Calculated properties

1. (001)-oriented C49-titanium disilicide surface, 5.3-Å-thick slab: r2SCAN+rVV10 theoretical bandgap 0.00 eV [lab value: bulk TiSi2 (C49, Cmcm): band gap 0 eV (metallic, no gap)]
2. vanadium cobalt nickel silicide VCo₄Ni₃Si₄ (space group #6): r²SCAN density of states N(E) averaged over approximately E_F ± 0.4 eV 0.780 states/eV per atom
3. Co₃TiHfGeSi₃ (space group #6): MACE-MPA-0 (machine-learned potential) (remark: doubtful: it relaxed to a cell whose proportions differ from the given one's by over 8%) transverse sound velocity v_t of the polycrystalline aggregate 2.470 km s⁻¹, Debye temperature Θ_D from the average sound velocity 347.0 K
4. NiPS3 (space group C2/m): PBE+D3(BJ) (remark: not the ground state) average volume per atom 17.8 Å³ per atom
5. Al-Co compound Al₃Co (space group #221): PBEsol average volume per atom 13.4 Å³ per atom
6. hcp Hf (space group P63/mmc), (10-10) surface, 10.9 Å film: PBEsol theoretical bandgap 0.00 eV [lab value: bulk Hf (P63/mmc): band gap 0 eV (a metal, no gap)]
7. Ir-Rh-Al compound IrRh₄Al₅ (space group #83): r2SCAN+rVV10 (remark: doubtful) density of states N(E) averaged over approximately E_F ± 0.4 eV 0.254 states/eV per atom
8. Sn₃SiC₄ (space group #215): GW (G₀W₀@PBE) theoretical bandgap 2.04 eV
9. (101̄0)-oriented hcp ruthenium surface, 11.7-Å-thick slab: PW91 work function Φ 4.86 eV [lab value: work function 4.6 eV (single crystal, (10-10) face, recommended from several methods)]
10. In2AlPAs2 (space group Cm), (010) surface, 8.4 Å film: PBE surface energy per unit area 0.56 J/m²
11. niobium tungsten boride NbWB₂ (space group #38): MACE-MPA-0 (machine-learned potential) formation energy -0.61 eV/atom
12. Nb-Pt compound NbPt₂ (space group #71), (010) face, 9.9-Å-thick slab: PBEsol work function Φ 4.77 eV
13. β-molybdenum disilicide (space group #180), Nb_Mo, 1-in-9 replacement: PET-MAD-S 1.6 (machine-learned potential) substitution energy E_sub -0.10 eV
14. Ga₂TeSe (space group #156), neutral V_Ga (site 5 of 8), 48 atoms per supercell: PBE+D3(BJ) average outward displacement of the defect's nearest neighbors -0.666 Å, largest host-atom relaxation distance 2.176 Å
15. Si₅C₄Ge (space group #44), B_C (site 1 of 2), dopant: B, 25%: r²SCAN density of states N(E) averaged over approximately E_F ± 0.4 eV 0.077 states/eV per atom
16. SnGe₂O₆ (space group #15): PBEsol formation energy -1.69 eV/atom